DFT results

PaSc3Ru3 in I4mm was studied in DFT (r2SCAN), where its magnetization M equals 0.00 μB/atom.
The (103) surface plane of Ge$_{2}$Ni$_{2}$Sr in I4/mmm, #139 was studied in DFT (r2SCAN), where its energy of fluorine adsorption with the regularized-restored SCAN (r²SCAN) functional equals -1.972 eV.
CrGa$_{11}$Se$_{30}$ in P1, #1 was studied in r²SCAN+rVV10, where its K$_{0}$ equals 21 GPa.
Within the study of a defect (r²SCAN, against HSE06's band edges), an O$_{\mathrm{i}}$ center in LuO$_{9}$Ta$_{3}$ in P2$_{1}$/m, #11 is found to have an E$_{form}$ (mid-gap Fermi level, growth conditions favoring the defect) of 2.40 eV and a formation energy of the interstitial with the Fermi level at midgap, referenced to the pure element of 1.30 eV.
Within r²SCAN, against HSE06's band edges, a P$_{\mathrm{O}}$ center in Al$_{17}$N$_{3}$O$_{21}$ in P1, #1 is found to have a photon energy ħω_max at the maximum of the defect emission band of 2.60 eV and a classical carrier capture barrier ΔE$_{b}$ of 1.48 eV.
Within the study of doping limits (r²SCAN, against HSE06's band edges), zinc blende AgI is found to have an n-type dopability limit below the conduction-band minimum (CBM) of 1.21 eV, a lowest Fermi level attainable by p-type doping, referenced to the VBM of -0.24 eV and a min(n-type doping limit below CBM, p-type doping limit above VBM) of -0.24 eV.
The (001) surface plane of CaGe$_{2}$La in Amm2, #38 was studied in RPBE, where its N adsorption energy (RPBE) equals -0.59 eV.
Within r²SCAN+rVV10, BiO$_{6}$ScTe in P$\bar{3}$1c, #163 is found to have an electron band mass of 0.57 m_e.
SSeTl$_{2}$ in Fmmm, #69 was studied in the Wannier-Mott model (on r²SCAN's masses and permittivity) (remark: by the Wannier-Mott model), where its theoretical exciton binding energy E$_{b}$ accounted for in the optical band gap equals 0.03 eV.
A neutral V$_{\mathrm{Te}}$ center in BiSbTe$_{2}$ in P3m1, #156 was studied in r²SCAN+rVV10, where its change in total supercell magnetisation on introducing a vacancy equals 0.00 μ_B.
Al$_{2}$O$_{4}$Sr in Pnma, #62 was studied in DFT (r2SCAN), where its theoretical band gap equals 5.18 eV. Measurements on Al2O4Sr (P21) find an optical gap of 6.5 eV (onset of fundamental absorption in VUV spectra).
Within DFT (r2SCAN), the (10-1) surface of TiMn8Ni9Al18 in C2/m is found to have a surface energy per unit area of 1.94 J/m^2.
BaPo in Fm-3m was studied in DFT (r2SCAN), where its magnetization M equals 0.00 μB/atom.
N$_{2}$Y$_{3}$ in R$\bar{3}$m, #166 was studied in DFT (r2SCAN), where its γ (most stable face and termination, N-rich limit) equals 1.03 J/m^2 and its Φ (lowest-energy face, lowest-energy termination, N-rich limit) equals 3.54 eV.
The (01$\bar{1}$2) surface plane of GdPt$_{5}$Sb in R$\bar{3}$, #148 was studied in DFT (r2SCAN), where its surface energy per unit area equals 1.44 J/m^2.
Al$_{2}$AuZr in P4/mmm, #123 was studied in DFT (r2SCAN), where its formation energy equals -0.60 eV per atom.
Within DFT (r2SCAN), the (11$\bar{1}$) surface plane of AlCo$_{3}$Si$_{5}$ in C2/c, #15 (no spin) is found to have a vacuum work function of 4.55 eV.
Within DFT (r2SCAN), interstitial O in La2ZnO4 in Pnma is found to have a binding energy for single-O insertion of -0.02 eV, a V(host + one O atom) − V(host) of -1.5 Å3 and a net cell magnetic moment change ΔM for one added O atom of 0.00 μ_B.
S$_{4}$SiZn$_{2}$ in I$\bar{4}$2m, #121 was studied in DFT (r2SCAN), where its formation energy equals -0.88 eV per atom.
Within DFT (PBEsol), AsNbNi in Pnma, #62 is found to have a K$_{0}$ of 211 GPa.
Within r²SCAN+rVV10, Ba3InAs3 in Cmce is found to have a magnetization M of 0.00 μB/atom.
Within HSEsol, BaCd$_{3}$Mg$_{12}$Te$_{16}$ in I$\bar{4}$3m, #217 is found to have a volume of 34.4 Å3/atom.
Within DFT (r2SCAN), the (0001) surface of YCu3S3 in R-3 is found to have a surface energy per unit area of 0.43 J/m^2.
The (103) surface plane of GaPtZr$_{4}$ in I422, #97 was studied in DFT (r2SCAN), where its surface energy per unit area equals 1.87 J/m^2.
Within DFT (r2SCAN), the (010) surface plane of orthorhombic B$_{2}$Mo$_{2}$Ni (no spin) is found to have a vacuum work function of 5.14 eV.
Within r²SCAN+U, Mn$_{7}$Na$_{32}$O$_{32}$Ta in P1, #1 (remark: the magnetic order is undecided) is found to have a maximum local moment m$_{max}$ of 3.12 μ_B, a μ_0M_s of 0.26 T and an energy change from FM to the most stable non-FM ordering of 1 meV per magnetic atom.
Within DFT (r2SCAN), BP$_{2}$Ru$_{3}$Sc$_{3}$ in P$\bar{6}$2m, #189 is found to have a theoretical band gap of 0.00 eV.
Within r²SCAN+rVV10, C$_{2}$O$_{4}$Pb in P$\bar{1}$, #2 is found to have a volume of 12.8 Å3/atom.
Within DFT (r2SCAN), GaLaSe$_{2}$ in Pm, #6 is found to have a formation energy of -1.60 eV per atom.
Y2ReC2 in Pnma was studied in DFT (r2SCAN), where its formation energy equals -0.55 eV per atom.
The (111) surface plane of Ga$_{17}$Ru$_{7}$Zr$_{6}$ in Fm$\bar{3}$m, #225 was studied in DFT (r2SCAN), where its surface energy per unit area equals 1.68 J/m^2.
Within DFT (r2SCAN), GaLi$_{4}$Pd$_{3}$ in R3m, #160 is found to have a formation energy of -0.49 eV per atom.